At the Boltzmann equation in r²SCAN level, Cu₄TiTe₄ in I-42m (temperature: 300) shows an avg. lattice thermal conductivity (LTC) at 300 K with the r2SCAN meta-GGA of 3.7 W/m-K, a worst-direction phonon thermal conductivity k_ph at 300 K (Boltzmann transport, r2SCAN) of 3.30 W/m-K, a lattice thermal conductivity anisotropy ratio κ_max/κ_min at 300 K (BTE, r2SCAN) of 1.20, an average phonon broadening relative to mode frequency at 300 K from the BTE with the r2SCAN functional of 2.2 % and an off-diagonal fraction κ_OD/κ_L at 300 K (BTE, r2SCAN) of 2 %. According to r²SCAN+rVV10, AcAuSb₂ in P4/nmm has a volume per atom of 28.0 Å3/atom. According to r2SCAN meta-GGA, Zr₃O in R-3c has a volume per atom of 18.0 Å3/atom. In experiments on it, the volume is 17.83 Å³/atom (diffraction). According to r2SCAN meta-GGA, SrZn2O3 in Cmc21 has a high-frequency dielectric constant ε_∞ of 3.78, a frequency of the lowest-lying optic mode at the zone centre of 80 cm-1, a highest phonon frequency at Γ with the non-analytical term correction of 575 cm-1 and an average frequency ω_avg of the polar lattice vibrations of 244 cm-1. According to r2SCAN meta-GGA, molybdenum borocarbide in Cmcm has a magnetic moment of 0.00 μ_B/atom. At the the Bethe-Salpeter equation (on r²SCAN's bands) level, Ba₂NF in R-3m shows a BSE-calculated electron–hole binding energy of the lowest-lying spin-singlet exciton of 0.329 eV, an energy offset ΔE of the lowest optically bright exciton from the lowest singlet state of 191 meV, a splitting between the lowest singlet and the first non-dark singlet of 0.000 meV, a total oscillator strength of the lowest bright exciton of 0.50 per nm³, an oscillator strength f of the lowest-energy bright exciton, maximized over light polarization of 0.8 per nm³ and an exciton singlet–triplet splitting of 48.8 meV. According to isotropic Eliashberg theory in PBEsol, Sc2ON in R-3m has a superconducting critical temperature T_c from the isotropic Eliashberg equations of 0.2 K. According to r2SCAN meta-GGA, Ti₂TaAu in P4/mmm has an enthalpy of formation of -0.25 eV per atom. At the r²SCAN+rVV10 level, MgGeSb₂ in P-4m2 shows a theoretical density of 4.55 g/cc, a ΔE vs. competing phases of 153 meV/atom, a cohesive energy E_c of 2.91 eV per atom and a DOS at the Fermi level of 0.12 per eV per atom. According to r²SCAN with independent particles and r²SCAN's gap, where absorption reaches 1 per μm, 1T-zirconium diselenide (remark: by direct transitions alone, 0.67 eV above the indirect gap) has an absorption onset (α = 1 μm⁻¹) of 1.43 eV. At the r2SCAN meta-GGA level, Pt₃Be in P4/mmm shows an enthalpy of formation of -0.43 eV per atom. At the r²SCAN+rVV10 with independent particles and HSE06's gap level, KAuCl₃ in C2/m shows an ion-clamped dielectric constant within the independent-particle approximation (IPA) of 5.63 and a spread of the absorption onset energy E_onset between polarisations of 0.62 eV.